Formula & Space group & Case & Method & Remark & Result & measured \\
\hline
ZnNiFe$_{4}$O$_{8}$ & F$\bar{4}$3m & - & r2SCAN+U & - & mean atomic volume 10.8 Å³/atom & - \\
ordered CuInTe$_{0.5}$S$_{1.5}$ & C2 & - & HSE06 with spin-orbit coupling & - & overall weight of one spin axis in the VB-edge spin texture with the HSE06 hybrid functional 85 %; HSE06 spin splitting at the conduction band minimum 7 meV; coefficient of the k-linear term in the conduction-band-edge spin splitting calculated with HSE06 0.50 eV Å; Rashba contribution to the spin texture at the conduction band edge (HSE06) 98 %; HSE06 single-axis weight of the spin polarisation at the bottom of the conduction band 64 %; HSE06 overall share of conduction-band-edge spins along a single axis 64 % & - \\
natisite-type Na$_{2}$TiGeO$_{5}$ & - & - & HSE06 & - & computed E$_{g}$^dir 5.51 eV; computed band gap in the presence of spin-orbit coupling 5.33 eV & - \\
trigonal RbHfSe₂ & P3̄m1 & - & r2SCAN+rVV10 & - & bulk elastic modulus 52 GPa & - \\
Ti$_{3}$B$_{4}$ & Immm & - & r²SCAN & - & rms group velocity of electrons at the Fermi energy 4.50 10⁵ m/s; ω$_{p}$ (E ∥ a) 5.17 eV; intraband plasma frequency for b-axis polarisation 3.44 eV; plasma energy along the c direction 3.21 eV & - \\
CsCl-type FeRh (211) surface & - & - & r²SCAN & - & surface energy 2.34 J/m² & - \\
Ge$_{5}$Te$_{6}$ & R$\bar{3}$m & - & Boltzmann equation in the hybrid HSE06+D3 & without scattering by electrons; metallic, and in good metals electrons carry most of the heat; the lattice part leaves out scattering by electrons, so may be too high & electronic thermal conductivity at room temperature from the Wiedemann–Franz law (r2SCAN) 6.90 W m-1 K-1; average κ$_{L}$ at room temperature (HSE06, BTE) 2.95 W m-1 K-1 & - \\
face-centered cubic Ir & - & - & r²SCAN & - & D$_{calc}$ 22.48 g/cm³; atomization energy per atom 7.10 eV atom⁻¹; DOS at the Fermi level 0.874 per eV per atom & density 22.65 g/cm³ (ccp, 293 K), cohesive energy 6.93 eV per atom (fcc, 0 K) \\
MgMnSiO$_{4}$ & Imma & - & r²SCAN & - & total magnetic moment per atom 0.00 μ_B/atom & - \\
Mg$_{5}$O$_{2}$(AsO$_{4}$)$_{2}$ & P$\bar{1}$ & - & r2SCAN+U & - & total magnetic moment per atom 0.00 μ_B/atom & - \\
Ba$_{3}$Al$_{2}$P$_{4}$ & C2/c & - & HSE06 & - & computed VBM–CBM gap 1.79 eV & - \\
Ca$_{12}$MgAg$_{5}$ & Immm & gap: HSE06 & an index that was given by hand & with an index that was given by hand & two-pitch best-focus delta of the mask 19.1 nm; layer thickness d (OD = 3, λ = 193 nm) 121 nm; dense L/S contrast of the mask 96.5 %; film n at 193 nm 0.78; film extinction coefficient at 193 nm 0.93 & - \\
Rb2S & Pnma & - & r2SCAN+rVV10 & - & mean atomic volume 34.1 Å³/atom & Rb2S (Fm-3m): volume 37.31 Å³/atom (diffraction) \\
V$_{2}$MoOs & Fm$\bar{3}$m & - & r²SCAN & - & spin polarization P of the electric current (P < 0 for minority spin) 0.00 %; min. plasma freq. over all directions 3.83 eV; largest principal value of the plasma frequency tensor 3.83 eV; resistivity–MFP product 17.3 10⁻¹⁶ Ω m²; resistivity–mean free path product along the most favorable axis 17.3 10⁻¹⁶ Ω m²; resistivity–mean free path product along the least favorable axis 17.3 10⁻¹⁶ Ω m² & - \\
ordered AgIn$_{0.5}$Ga$_{0.5}$S$_{2}$ & I$\bar{4}$ & - & HSE06 & - & HSE06 lattice thermal conductivity in the a direction at room temperature from the phonon BTE 1.42 W m-1 K-1; κ$_{L}$ along b at room temperature (BTE, HSE06) 1.42 W m-1 K-1; HSE06 κ$_{ph}$(300 K) along the crystallographic c axis from the Peierls–Boltzmann equation 1.31 W m-1 K-1; phonon mean free path at which the normalized cumulative κ$_{L}$ reaches 0.5 (BTE with HSE06, T = 300 K) 53.9 nm; average isotopically pure lattice thermal conductivity at room temperature (BTE, HSE06) 1.39 W m-1 K-1; Γ$_{4ph}$/Γ$_{total}$ of heat-carrying modes (300 K, BTE, HSE06) 29.0 % & - \\
CdF$_{2}$ & P4$_{2}$/mnm & - & r2SCAN0 & without LO-TO splitting & highest optical phonon frequency at Γ 477 cm⁻¹ & CdF2 (Fm-3m): highest zone-centre phonon 315 cm⁻¹ (300 K, Raman scattering) \\
CaPdIn$_{4}$ & Cmcm & - & anisotropic Eliashberg theory in r2SCAN & - & anisotropic Migdal–Eliashberg critical temperature T$_{c}$ (r²SCAN, SOC-corrected where applicable) 0.1 K & - \\
NiAs-type ScTe & - & - & linear response in LDA & - & maximum Stoner product Iχ_0 0.45 & - \\
FePd$_{8}$ & I4/mmm & - & r²SCAN & - & heat of formation -0.10 eV atom⁻¹ & - \\
Zr$_{4}$Co$_{4}$Ge$_{7}$ & I4/mmm & - & PBEsol & - & mean atomic volume 14.8 Å³/atom & - \\
Ga$_{3}$SiCN$_{3}$ & Pm & - & HISS & - & computed electronic band gap at the HISS level 2.26 eV; computed HISS minimum direct gap minus fundamental gap 0.00 eV & - \\
IrPdB (010) surface & Fdd2 & - & r²SCAN & - & workfunction 5.29 eV & - \\
Ba$_{2}$Ag$_{5}$Hg & Cmcm & - & r2SCAN+rVV10, with independent particles & - & film extinction coefficient at 365 nm 1.71; film n at 365 nm 0.95 & - \\
CuGa$_{3}$As$_{2}$Se$_{2}$ & P$\bar{4}$m2 & - & r2SCAN's bands fitted to HSE06's (with spin-orbit coupling) & - & energy gap E$_{g}$ of the band structure used, at the HSE06+SOC level 0.97 eV & - \\